Zr2ZnC (space group R-3m) | HSEsol | computed band gap E_g 0.00 eV
ordered HgS0.25Se0.25Te0.5 (space group P3m1) | r2SCAN meta-GGA | wavenumber of the lowest-lying optical phonon at the Brillouin zone centre (negative if imaginary) 14.98 1/cm
Li2MgH4 (space group I4/mmm) | HSE06 hybrid DFT | computed minimum direct band gap 5.220 eV
AgInTe2 (space group I-42d), -2.4% biaxial strain in the (100) plane, other dimensions held | HSE06 hybrid DFT (remark: without LO-TO splitting) | ω_max(Γ) 179 1/cm [measured: unstrained AgInTe2 (I-42d): highest zone-centre phonon 168 cm⁻¹ (far-infrared reflectivity)]
Nb6InSn (space group Pm-3) | WC | computed band gap E_g 0.00 eV
HfAuGa (space group F-43m) | DFT (PBEsol) | hole effective mass (harmonic mean over directions) 0.737 m₀ | polycrystalline shear modulus in the Voigt-Reuss-Hill approximation 56.10 GPa | Young's modulus E in the Hill approximation 148.2 GPa | C11 187.8 GPa | C12 113.0 GPa
Sc2MoB6 (space group P6/mmm) | OFR2 | formation enthalpy -0.82 eV per atom
Ta2V3Mn (space group R-3m), on the lattice of Zr2V3Mn | DFT-LDA | near-Fermi-level density of states (DOS, window half-width ≈ 0.2 eV) 0.502 states/eV per atom
ZrNiAuAl (space group P-6m2) | r2SCAN meta-GGA | ρ_ph(300 K) in the ab plane 30.18 μΩ-cm | phonon-limited resistivity along the c axis at 300 K 95.47 μΩ-cm | electron-phonon coupling parameter 0.319 | electronic MFP λ_e (T = 300 K) 6.203 nm
Ta2VGeSi5 (space group C2) | DFT (PBEsol) | Debye temperature derived from elastic moduli 569.7 K
Ir5Ni (space group P4/mmm), +1% biaxial strain in the (110) plane | r2SCAN meta-GGA | near-Fermi-level density of states (DOS, window half-width ≈ 0.2 eV) 0.986 states/eV per atom | E_strain 5.000 meV atom⁻¹ | ⟨σ_∥⟩ (tension positive) 5.718 GPa
BaLaNi2Bi2 (space group P-3m1) | HSE06 hybrid DFT | computed band gap E_g 0.00 eV